Relaxed structures from a DFT study of GaP (F-43m) with In on 3.12% of the Ga sites (7.7×10²⁰ cm⁻³); periodic array of neutral dopants, at the undoped r2SCAN lattice

They can include metastable forms, forms that only their symmetry keeps from distorting, and reference structures, such as a clean host or a free molecule. Many lattices were held, and may come from another functional.

A doped cell (31 Ga, 1 In and 32 P atoms), relaxed in r2SCAN on the undoped crystal's lattice:
64
Lattice="10.904 0 0 0 10.904 0 0 0 10.904" pbc="T T T"
In 0 0 -0.001
Ga 5.453 0.004 0.001
Ga 2.75 2.75 0.005
Ga 8.155 2.753 -0.001
Ga 0.004 5.455 0.004
Ga 5.453 5.453 0.002
Ga 8.155 8.155 0.003
P 1.441 1.442 1.444
P 6.816 1.367 1.364
P 4.102 4.104 1.369
P 9.542 4.092 1.365
P 1.366 6.819 1.366
P 6.801 6.804 1.369
P 4.09 9.544 1.364
P 9.463 9.463 1.443
Ga 8.153 0 2.75
Ga 5.455 2.73 2.729
Ga 2.729 5.457 2.729
Ga 8.178 5.453 2.729
Ga 5.449 8.18 2.728
Ga 2.749 0.003 2.752
Ga 0.001 2.752 2.752
Ga -0.001 8.157 2.753
P 4.102 1.369 4.103
P 9.54 1.365 4.091
P 1.368 4.104 4.103
P 6.817 4.091 4.091
P 4.091 6.817 4.092
P 9.539 6.804 4.105
P 1.365 9.542 4.093
P 6.802 9.54 4.103
Ga 0.002 0.004 5.453
Ga 5.452 0.002 5.453
Ga 2.728 2.73 5.455
Ga 8.178 2.728 5.453
Ga 0.002 5.453 5.454
Ga 5.456 5.456 5.454
Ga 2.728 8.178 5.454
Ga 8.179 8.182 5.454
P 1.365 1.366 6.817
P 6.802 1.368 6.803
P 4.092 4.091 6.816
P 9.539 4.104 6.804
P 1.369 6.801 6.805
P 6.819 6.818 6.817
P 4.105 9.538 6.804
P 9.543 9.544 6.816
Ga 8.155 0.003 8.155
Ga 5.45 2.728 8.179
Ga 0 2.752 8.157
Ga 2.73 5.449 8.18
Ga 8.18 5.456 8.179
Ga 0.002 8.154 8.155
Ga 5.457 8.178 8.179
Ga 2.751 10.903 8.155
P 4.089 1.365 9.542
P 9.462 1.443 9.463
P 1.365 4.09 9.544
P 6.803 4.104 9.538
P 4.104 6.803 9.539
P 9.543 6.816 9.544
P 1.443 9.462 9.462
P 6.816 9.543 9.543
Ga 2.752 8.156 10.903
